Simulation summary

Cu2SnSe2S [Cc] (temperature: 300) was studied in r²SCAN, where its τ_4ph⁻¹/τ_tot⁻¹ for heat-carrying modes (r2SCAN-BTE, T = 300 K) equals 17.5 % and its mean free path above which phonons carry half of the heat at 300 K (Boltzmann transport, r²SCAN) equals 248.1 nm.

Hf4GaSi [P4/mcc] was studied in r²SCAN, where its formation energy per atom equals -0.63 eV atom⁻¹.

Within r²SCAN+rVV10, HgZnBe2Se4 [I-42m] is found to have a density of 5.93 g/cc, an E_hull (compound itself excluded from the hull) of 60 meV atom⁻¹ and an E_coh per atom of 3.31 eV atom⁻¹.

Hf5TaC6 [C2/m] was studied in r²SCAN, where its ħω_p (r²SCAN) equals 4.75 eV, its r2SCAN resistivity of a square wire of width 8 nm at 300 K equals 37.7 μΩ cm, its Ziman resistivity ρ_e-ph at T = 77 K (r²SCAN) equals 1.36 μΩ cm, its Drude relaxation time at 300 K equals 15.4 fs, its r2SCAN phonon-limited TCR at 300 K equals 0.487 % per K and its resistivity ratio of the least conductive to the most conductive direction at the r2SCAN level equals 1.08.

Within G0W0@r²SCAN, InZr2Se4 [P2/m] is found to have an inelastic lifetime τ of 2 eV electrons in the G0W0 approximation of 2.2 fs, a mean free path for inelastic scattering of 2 eV electrons at the G0W0 level of 0.8 nm, a mean free path for inelastic scattering of 5 eV electrons at the G0W0 level of 0.8 nm, an inelastic lifetime τ of 2 eV holes in the G0W0 approximation of 8.1 fs and a hot-hole inelastic mean free path λ_h at 2 eV from one-shot GW of 2.69 nm.

La2FeAlO6 [P21/c] was studied in r²SCAN+U, where its formation energy per atom equals -3.26 eV atom⁻¹.

alpha-gallium nitride was studied in r²SCAN+rVV10, where its V/N equals 11.3 Å3/atom. When it is measured, the volume is 11.52 Å³/atom (diffraction).

Within r²SCAN, the (130) surface of Zr3CdO [Cmcm] is found to have a work function φ of 3.70 eV.

AgCu2AsTe4 [I-42m] was studied in r²SCAN, where its density equals 6.08 g/cc, its E_hull (compound itself excluded from the hull) equals 15 meV atom⁻¹, its E_coh per atom equals 2.88 eV atom⁻¹ and its density of states at the Fermi level equals 0.17 per eV per atom.

Hf4ZrC4 [I4/m] was studied in r²SCAN, where its formation energy per atom equals -0.98 eV atom⁻¹.

Tl2BaSnTe4 [I-42m] was studied in r²SCAN, where its incompressibility equals 22 GPa.

K4RuO4 [I4/m] was studied in r²SCAN+rVV10, where its density equals 3.37 g/cc, its E_hull (compound itself excluded from the hull) equals -31 meV atom⁻¹ and its E_coh per atom equals 3.87 eV atom⁻¹.

Th3Al4 [Immm] was studied in r²SCAN, where its V/N equals 25.6 Å3/atom.

Within r²SCAN, for the best-conducting or the mean polarisation, ZrTiPt6 [P63/mmc] (remark: above a zero of ε1 at 0.25 eV that is too damped to count) is found to have a lowest plasmon energy ħω_p (highest-conductivity or averaged polarization) of 12.43 eV.

Within r²SCAN, Ta3Nb2Ru [Imma] is found to have a formation energy per atom of -0.21 eV atom⁻¹.

MgPd4Pt [Cmmm] was studied in r²SCAN, where its spin polarization P of the electric current (P < 0 for minority spin) equals 0.00 %, its ħω_p (minimum over directions) equals 4.06 eV, its plasma frequency maximized over polarization directions equals 4.67 eV, its ρλ product equals 10.4 10⁻¹⁶ Ω m², its ρλ along the best axis equals 9.4 10⁻¹⁶ Ω m² and its resistivity scaling figure of merit ρ_0 × λ (worst axis) equals 12.5 10⁻¹⁶ Ω m².

Within r²SCAN, Zr3O [R32] is found to have a hyperbolic bandwidth of 0.00 eV, a CIE 1976 a,b chroma of 2, a L* colour parameter of 78, an a* of 1, a CIE 1976 colour parameter b* of -1 and a minimum principal-axis plasma energy ħω_p,min of 1.38 eV.

Within r²SCAN+U, the RbK2GdV2O8(0001) surface [P-3m1] is found to have a specific surface energy of 0.40 J m⁻².

zinc blende gallium arsenide [F-43m] was studied in r²SCANh, where its optical permittivity ε_opt equals 10.76, its lowest optical phonon frequency ω_opt(Γ) equals 269 cm-1 and its max. Gamma-point phonon frequency (incl. LO/TO splitting) equals 293 cm-1. Measurements on it find an electronic permittivity of 10.8 (single crystal, 298 K, reflectivity).

Within Boltzmann equation in r²SCAN, ZnTe (zinc telluride) [F-43m] is found to have a coherence fraction κ_C/(κ_P + κ_C) at 300 K from r2SCAN BTE calculations of 1.00 %, a ratio of κ_L in the most conductive direction to that in the least conductive at 300 K (Boltzmann transport, r²SCAN) of 1.00, a 300 K lattice thermal conductivity (LTC) in the lowest-κ direction from r2SCAN Boltzmann transport calculations of 19.12 W/m-K, an average frequency-normalised phonon linewidth at 300 K (Boltzmann transport, r2SCAN) of 1.00 %, a BTE-calculated mean phonon thermal conductivity κ_ph at 300 K using the r²SCAN functional of 19.12 W/m-K and a direction-averaged κ_L (r2SCAN, 300 K, 20 nm grains) of 3.13 W/m-K. As measured, it has a thermal conductivity of 18 W/(m K) (300 K).

Within r²SCAN+rVV10, KSn4Te5 [C2/m] is found to have a formation energy per atom of -0.42 eV atom⁻¹.

sigma-nickel pyrophosphate was studied in r²SCAN+U, where its incompressibility equals 137 GPa.

Within r²SCAN+rVV10, Sb4Te3Se3 [Cm] is found to have a formation energy per atom of -0.21 eV atom⁻¹.

Within Boltzmann equation in the hybrid HSE06, chalcopyrite cadmium tin phosphide is found to have an off-diagonal fraction κ_OD/κ_L at 300 K from phonon Boltzmann transport at the HSE06 level of 1.00 %, a HSE06 Boltzmann-transport lattice thermal conductivity anisotropy (highest/lowest direction) at 300 K of 1.06, a lattice thermal conductivity along the least conductive direction at 300 K (BTE, HSE06) of 19.20 W/m-K, an average phonon broadening relative to mode frequency at 300 K from the BTE with the HSE06 hybrid functional of 0.50 % and an average lattice thermal conductivity at 300 K (HSE06) of 19.6 W/m-K. When CdSnP2 (I-42d) is measured, the thermal conductivity is 14 W/(m K) (chalcopyrite, 300 K).